Q: What does DFT-LDA give for P substituting for O (site 2 of 3) in CaSeO3 [P21/c] (1 in 24)?
A: The calculated widest band gap in the vicinity of the Fermi level is 2.332 eV and the calculated energy separation between the highest filled and lowest empty states is 0.528 eV.

Task: estimate the DFT-LDA result for indium substituting for lead in PbBrI [Pnma] (1 in every 8 substituted) (remark: doubtful: the moment doesn't fit the electron count, so bands are partly filled on this k-mesh).
Answer: calculated widest band gap in the vicinity of the Fermi level 1.298 eV and calculated energy separation between the highest filled and lowest empty states 0.000 eV

Q: What does AK13 give for Mg2Cd2HgTe5 [C2]?
A: The calculated widest band gap in the vicinity of the Fermi level is 2.139 eV and the calculated energy separation between the highest filled and lowest empty states is 2.139 eV.

Q: What does DFT (PBEsol) give for Ti substituting for Sc in Y2ScAlO6 [R-3] (1 in 4)?
A: The calculated widest band gap in the vicinity of the Fermi level is 3.483 eV and the calculated energy separation between the highest filled and lowest empty states is 0.341 eV.

Task: estimate the M05-2X result for a neutral Mn-on-As antisite (site 2 of 2) in MnHfAs2O8 [I-4m2] (36-atom cell) (remark: not the ground state; doubtful).
Answer: calculated widest band gap in the vicinity of the Fermi level 5.009 eV

Task: estimate the r2SCAN meta-GGA result for strontium substituting for calcium in cubic perovskite rubidium calcium hydride (1 in every 8 substituted).
Answer: calculated widest band gap in the vicinity of the Fermi level 3.647 eV and calculated energy separation between the highest filled and lowest empty states 3.647 eV

Task: estimate the HSE06 hybrid DFT result for a neutral missing oxygen atom (next to 1 Mn and 1 Ti) in MnTi2Ba3O9 [P-3m1] (30-site supercell).
Answer: calculated widest band gap in the vicinity of the Fermi level 2.728 eV, calculated energy separation between the highest filled and lowest empty states 2.728 eV, total magnetization of the cell 8 Bohr magnetons and largest local magnetic moment (spin contribution) 3.700 Bohr magnetons

Q: What does evGW0@PBEsol give for indium substituting for gallium (site 2 of 2) in Ga3Sc5N8 [P2/m] (1 in every 6 substituted)?
A: The calculated widest band gap in the vicinity of the Fermi level is 2.371 eV and the calculated energy separation between the highest filled and lowest empty states is 2.371 eV.

Measurements on undoped MgTiO3 (geikielite, R-3) find a band gap of 3.7 eV.
Q: What does sX-LDA give for manganese substituting for magnesium in geikielite (magnesium titanate) [R-3] (1 in every 8 substituted)?
A: The calculated widest band gap in the vicinity of the Fermi level is 4.274 eV, the calculated energy separation between the highest filled and lowest empty states is 4.274 eV, the total magnetization of the cell is 5 Bohr magnetons and the largest local magnetic moment (spin contribution) is 4.665 Bohr magnetons.

Task: estimate the B3PW91 result for vanadium substituting for titanium (5-fold site) in Ti3SiO8 [Cm] (1 in every 9 substituted).
Answer: calculated widest band gap in the vicinity of the Fermi level 3.323 eV, calculated energy separation between the highest filled and lowest empty states 3.323 eV, total magnetization of the cell 1 Bohr magnetons and largest local magnetic moment (spin contribution) 0.961 Bohr magnetons

Task: estimate the evGW0@PBEsol result for a neutral S-on-Te antisite (site 4 of 5) in Cd2Zn4STe5 [P1] (24-atom cell).
Answer: calculated widest band gap in the vicinity of the Fermi level 1.663 eV and calculated energy separation between the highest filled and lowest empty states 1.663 eV

Task: estimate the MN15 result for In2LaKCl6 [R3].
Answer: calculated widest band gap in the vicinity of the Fermi level 5.597 eV and calculated energy separation between the highest filled and lowest empty states 5.597 eV

Q: What does GW (G0W0 from r2SCAN) give for MgCd2SnO4 [Amm2] (remark: doubtful: a label or description may not fit the structure that was computed)?
A: The calculated widest band gap in the vicinity of the Fermi level is 1.345 eV.

Q: What does HSE06 hybrid DFT give for LiBaSb [P63/mmc]?
A: The calculated widest band gap in the vicinity of the Fermi level is 1.152 eV and the calculated energy separation between the highest filled and lowest empty states is 1.152 eV.

When undoped SnS1.2Se0.8 (alloy, P-3m1) is measured, the optical gap is 1.71 eV (300 K, piezoreflectance).
Q: What does HISS give for a neutral sulfur-on-selenium antisite defect (site 2 of 4) in Sn5S6Se4 [P3m1] (45-site supercell)?
A: The calculated widest band gap in the vicinity of the Fermi level is 1.551 eV and the calculated energy separation between the highest filled and lowest empty states is 1.551 eV.

Experimentally, undoped KTaO3 (perovskite, Pm-3m) has a band gap of 3.5 eV.
Q: What does r2SCAN meta-GGA give for S substituting for O in KTaO3 [Pm-3m] (2.38% S)?
A: The calculated widest band gap in the vicinity of the Fermi level is 2.079 eV and the calculated energy separation between the highest filled and lowest empty states is 2.079 eV.